1. tetragonal Ca1 Fe1 Pt1 Si2 [I4̄m2, no. 119]: DFT-HSE06 (remark: without LO-TO splitting) top optical phonon 417 cm-1
2. MgCd3Hg2S6 [P3m1], +0.8% uniaxial strain along [11-20]: DFT-HSE06 (remark: without LO-TO splitting) top optical phonon 365 cm-1
3. orthorhombic Al1 Ga5 N6 [Cmmm, no. 65], under biaxial strain of +2% in the (001) plane: DFT-r2SCAN (remark: without LO-TO splitting) top optical phonon 653 cm-1
4. tetragonal As5 Ga3 In2 [I4̄m2, no. 119], lattice fixed to that of In₂Ga₃Sb₅: SevenNet-l3i5 (machine-learned potential) (remark: without LO-TO splitting) top optical phonon 199 cm-1; vs observed: unstrained In0.4Ga0.6As (alloy, F-43m): highest zone-centre phonon = 260 cm⁻¹ (far-infrared reflectivity)